When a two-dimensional structure of VSnSe3S (in-plane εxx = εyy = -1.6%) is calculated with PBEsol, the density of states within about 0.2 eV of the Fermi level is 0.401 states/eV per atom, the spin polarisation near the Fermi level is 34.84 %, the largest spin moment on one atom is 0.531 μB, the energy relative to the unstrained cell is 4.522 meV/atom and the mean in-plane stress, positive in tension is -1.212 N/m.
We ran rev-vdW-DF2 on PbGe2SnTe5 (P3m1) (under biaxial strain of +2% in the (0001) plane) and found that its energy relative to the unstrained cell is 3.276 meV/atom and its mean in-plane stress, positive in tension is 0.887 GPa.
When Fe2CoNi (P2/m) is calculated with EAM (force field), the shear modulus (Hill average) is 55.33 GPa, the Young's modulus (Hill average) is 148.9 GPa, the Poisson's ratio (Hill average) is 0.345, the longitudinal speed of sound in a polycrystal is 5.301 km/s, the transverse speed of sound in a polycrystal is 2.577 km/s and the elastic Debye temperature is 382.8 K.
When Mg2SnGeO6 (R3) is calculated with PBEsol, the mean electron mass is 0.31 m_e.
We ran PBEsol on WC-type niobium nitride (under biaxial strain of +3% in the (0001) plane) and found that its density of states within about 0.2 eV of the Fermi level is 0.145 states/eV per atom, its energy relative to the unstrained cell is 42.74 meV/atom and its mean in-plane stress, positive in tension is 20.56 GPa.
We ran PBE on Mn3Co3AsP2 (P-62m) and found that its density of states at the Fermi level is 0.492 states/eV per atom, its spin polarisation near the Fermi level is -48.12 % and its largest spin moment on one atom is 2.841 μB.
When ordered Ga0.6Al0.4Sb (R3m) is calculated with LDA (remark: doubtful: it includes the strain energy of another functional's geometry), the energy of formation is -0.1 eV/atom.
As measured, PdHg (P4/mmm) has a formation enthalpy of -11.3 kcal/mol. We ran r2SCAN on L10 PdHg and found that its energy of formation is -0.2 eV/atom.
When Pb3Si3P8 (Pm) is calculated with PBE, the energy of formation is 0.1 eV/atom.
We ran SevenNet-l3i5 (machine-learned potential) on Pb3SiO (Pm-3m) and found that its volume is 26 Å³/atom.
In the lab, unstrained HfNiSn (F-43m) shows a volume of 18.76 Å³/atom (diffraction). When half-Heusler hafnium nickel tin (F-43m) (-1.5% uniaxial strain parallel to [111]) is calculated with optB88-vdW, the volume is 19 Å³/atom.
We ran Tersoff (force field) on 4H-germanium (P63/mmc) (+5.4% shear, axes [1-100] and [11-20]) and found that its energy relative to the unstrained cell is 11.91 meV/atom and its shear stress is 3.083 GPa.
We ran PBEsol on Co6Pd (P-3m1) (under biaxial strain of +0.75% in the (0001) plane) and found that its lattice constant a is 2.538 Å, its lattice constant c is 28.06 Å, its density is 9.762 g/cm³, its mean distance to the nearest neighbour is 2.432 Å, its shortest distance from Pd to its first shell of neighbours is 2.538 Å and its longest distance from Pd to its first shell of neighbours is 2.632 Å.
When ZrTiSe4 (P2/m) is measured, the volume is 23.13 Å³/atom (diffraction). We ran PBE on ZrTiSe4 (Pmmn) and found that its volume is 29 Å³/atom.
When CoRh (P-6m2) is calculated with LAK (remark: doubtful: it includes the strain energy of another functional's geometry), the energy of formation is 0.0 eV/atom.
We ran AM05 on PtPdGeSi (P21/m) and found that its density of states within about 0.2 eV of the Fermi level is 0.264 states/eV per atom.
We ran PBE on Ta4WTiC6 (C2/m) (under biaxial strain of +2.4% in the (100) plane) and found that its density of states within about 0.4 eV of the Fermi level is 0.349 states/eV per atom, its energy relative to the unstrained cell is 22.63 meV/atom and its mean in-plane stress, positive in tension is 13.59 GPa.
We ran PBE on Co4Hf4Si7 (I4/mmm) (under biaxial strain of +2% in the (001) plane) and found that its strain normal to the (001) plane is -0.901 %.
We ran r2SCAN on a two-dimensional structure of thallium fluoride and found that its mean electron mass is 0.37 m_e.
We ran MACE-MPA-0+D3(BJ) (machine-learned potential) on In4NP3 (R3m) (-3% uniaxial strain parallel to [1-100]) and found that its volume is 23 Å³/atom.
When C15 ZrMo2 is calculated with EAM (force field) (remark: without LO-TO splitting), the top optical phonon is 312 cm-1.
When Hf2SnNbO8 (Amm2) is calculated with PBEsol (remark: doubtful), the density of states within about 0.4 eV of the Fermi level is 0.225 states/eV per atom.
We ran PET-OMat-S (machine-learned potential) on ordered Cd0.5Zn0.5S (P3m1) and found that its volume is 23 Å³/atom.
In the lab, GaAlO3 (alloy, R-3c) shows a band gap of 6.45 eV (film, XPS energy-loss onset). We ran HSE06@PBE on GaAlO3 (R3) and found that its theoretical band gap is 5.7 eV.